Simulation summary

| crystal | space group | method | remark | result | observed |
|---|---|---|---|---|---|
| KCdSb | P63/mmc | DFT-PBEsol | - | elastic constant C44 10.69 GPa; Poisson's ratio (Hill average) 0.226; longitudinal speed of sound in a polycrystal 3.170 km/s; transverse speed of sound in a polycrystal 1.886 km/s; elastic Debye temperature 192.6 K | KCdSb (tetragonal, P4/nmm): longitudinal speed of sound 2.688 km/s (ceramic, 300 K, ultrasonic echometer), transverse speed of sound 1.565 km/s (ceramic, 300 K, ultrasonic echometer) |
| W2TaVC4 | R-3m | MACE-MPA-0 (machine-learned potential) | - | elastic constant C44 199.1 GPa; Poisson's ratio (Hill average) 0.319; longitudinal speed of sound in a polycrystal 6.584 km/s; transverse speed of sound in a polycrystal 3.396 km/s; elastic Debye temperature 521.2 K | - |
| CuHg2AlTe4 | I-4, tetragonal | DFT-PBEsol | - | elastic constant C44 26.12 GPa; Poisson's ratio (Hill average) 0.329; longitudinal speed of sound in a polycrystal 3.288 km/s; transverse speed of sound in a polycrystal 1.660 km/s; elastic Debye temperature 177.6 K | - |
| NaCa2AgBr6 | R3 | PET-OMat-S (machine-learned potential) | - | elastic constant C44 9.10 GPa; Poisson's ratio (Hill average) 0.352; longitudinal speed of sound in a polycrystal 3.083 km/s; transverse speed of sound in a polycrystal 1.473 km/s; elastic Debye temperature 156.4 K | - |
| InAl3N2As2 | P3m1 | PET-OMAD-S (machine-learned potential) | - | elastic constant C44 25.53 GPa; Poisson's ratio (Hill average) 0.364; Vickers hardness (empirical estimate) 4.246 GPa; longitudinal speed of sound in a polycrystal 5.439 km/s; transverse speed of sound in a polycrystal 2.514 km/s; elastic Debye temperature 325.2 K | - |
| CsKLi2Se2 | P4mm | MACE-MPA-0 (machine-learned potential) | - | elastic constant C44 7.23 GPa; Poisson's ratio (Hill average) 0.228; longitudinal speed of sound in a polycrystal 2.899 km/s; transverse speed of sound in a polycrystal 1.720 km/s; elastic Debye temperature 187.3 K | - |
| CaLaCu2As2 | P-3m1, trigonal | PET-OMat-S (machine-learned potential) | - | elastic constant C44 41.47 GPa; Poisson's ratio (Hill average) 0.239; longitudinal speed of sound in a polycrystal 4.686 km/s; transverse speed of sound in a polycrystal 2.745 km/s; elastic Debye temperature 328.5 K | - |
| CsRb2KS2 | P-4m2, tetragonal | SevenNet-l3i5+D3(BJ) (machine-learned potential) | - | elastic constant C44 4.16 GPa; highest zone-centre vibration of the computed cell 171.1 cm⁻¹; energy of mixing from Rb3KS2 and Cs3KS2 in the P-4m2 structure 0.403 meV/atom; Poisson's ratio (Hill average) 0.344; longitudinal speed of sound in a polycrystal 2.937 km/s; transverse speed of sound in a polycrystal 1.434 km/s | - |
| RaPtBr6 | R-3m, rhombohedral | PET-MAD-S 1.6 (machine-learned potential) | - | elastic constant C44 15.66 GPa; Poisson's ratio (Hill average) 0.286; longitudinal speed of sound in a polycrystal 2.472 km/s; transverse speed of sound in a polycrystal 1.354 km/s; elastic Debye temperature 140.8 K | - |
| In4N2PSb | P3m1 | DFT-PBEsol | - | elastic constant C44 15.06 GPa; Poisson's ratio (Hill average) 0.357; longitudinal speed of sound in a polycrystal 4.064 km/s; transverse speed of sound in a polycrystal 1.917 km/s; elastic Debye temperature 230.3 K | - |
| Sn2AsS | R-3m, rhombohedral | MACE-MPA-0 (machine-learned potential) | - | elastic constant C44 29.05 GPa; Poisson's ratio (Hill average) 0.322; longitudinal speed of sound in a polycrystal 3.813 km/s; transverse speed of sound in a polycrystal 1.956 km/s; elastic Debye temperature 224.9 K | - |
| Mn6SiGe2 | P-62m | MACE-MPA-0 (machine-learned potential) | doubtful: it relaxed to a cell whose proportions differ from the given one's by over 8% | elastic constant C44 92.44 GPa; Poisson's ratio (Hill average) 0.263; longitudinal speed of sound in a polycrystal 5.162 km/s; transverse speed of sound in a polycrystal 2.928 km/s; elastic Debye temperature 411.7 K | - |
| Pb3ZnSe4 | P4/mmm | PET-OMat-S (machine-learned potential) | - | elastic constant C44 12.33 GPa; Poisson's ratio (Hill average) 0.286; longitudinal speed of sound in a polycrystal 3.160 km/s; transverse speed of sound in a polycrystal 1.730 km/s; elastic Debye temperature 189.4 K | - |
| Ta2MoPd | P4/mmm, tetragonal | EAM (force field) | - | elastic constant C44 93.82 GPa; Poisson's ratio (Hill average) 0.363; longitudinal speed of sound in a polycrystal 4.678 km/s; transverse speed of sound in a polycrystal 2.167 km/s; elastic Debye temperature 281.9 K | - |
| Sc3RuAl3Sn2 | P-62m, hexagonal | MACE-MPA-0 (machine-learned potential) | - | elastic constant C44 60.59 GPa; Poisson's ratio (Hill average) 0.252; longitudinal speed of sound in a polycrystal 5.145 km/s; transverse speed of sound in a polycrystal 2.964 km/s; elastic Debye temperature 363.2 K | - |
| RbLiCdO2 | P3m1 | MACE-MPA-0 (machine-learned potential) | - | elastic constant C44 23.03 GPa; Poisson's ratio (Hill average) 0.283; longitudinal speed of sound in a polycrystal 4.139 km/s; transverse speed of sound in a polycrystal 2.276 km/s; elastic Debye temperature 298.0 K | - |
| KNaHgTe2 | I-4m2 | DFT-PBEsol | - | elastic constant C44 2.03 GPa; Poisson's ratio (Hill average) 0.367 | - |
| Mg6ZnO7 | I4/mmm | rigid-ion Morse (force field) | - | elastic constant C44 107.4 GPa; Poisson's ratio (Hill average) 0.250; longitudinal speed of sound in a polycrystal 8.710 km/s; transverse speed of sound in a polycrystal 5.026 km/s; elastic Debye temperature 785.5 K | - |
| Al4AsBi3 | R3m, rhombohedral | SevenNet-l3i5 (machine-learned potential) | - | elastic constant C44 12.03 GPa; Poisson's ratio (Hill average) 0.368; longitudinal speed of sound in a polycrystal 3.229 km/s; transverse speed of sound in a polycrystal 1.476 km/s; elastic Debye temperature 157.7 K | - |
| MgTiFe4 | F-43m, cubic | DFT-PBEsol | doubtful | elastic constant C44 107.2 GPa; largest spin moment on one atom 1.563 μB; Poisson's ratio (Hill average) 0.260; longitudinal speed of sound in a polycrystal 6.639 km/s; transverse speed of sound in a polycrystal 3.780 km/s; elastic Debye temperature 540.5 K | - |
| YScCu2 | P4/mmm, tetragonal | PET-MAD-S 1.6 (machine-learned potential) | - | elastic constant C44 33.52 GPa; Poisson's ratio (Hill average) 0.298; longitudinal speed of sound in a polycrystal 4.642 km/s; transverse speed of sound in a polycrystal 2.490 km/s; elastic Debye temperature 311.2 K | - |
| Zn4SSeTe2 | P3m1 | PET-MAD-S 1.6 (machine-learned potential) | - | elastic constant C44 24.57 GPa; Poisson's ratio (Hill average) 0.286; longitudinal speed of sound in a polycrystal 4.188 km/s; transverse speed of sound in a polycrystal 2.292 km/s; elastic Debye temperature 261.1 K | - |
| Zn5S2Se2Te | R3m, rhombohedral | MACE-MPA-0 (machine-learned potential) | - | elastic constant C44 20.36 GPa; Poisson's ratio (Hill average) 0.307; longitudinal speed of sound in a polycrystal 4.280 km/s; transverse speed of sound in a polycrystal 2.258 km/s; elastic Debye temperature 262.7 K | - |
| Na2HfF6 | P-62m, hexagonal | PET-MAD-S 1.6 (machine-learned potential) | - | elastic constant C44 28.91 GPa; Poisson's ratio (Hill average) 0.298; longitudinal speed of sound in a polycrystal 4.578 km/s; transverse speed of sound in a polycrystal 2.456 km/s; elastic Debye temperature 366.8 K | - |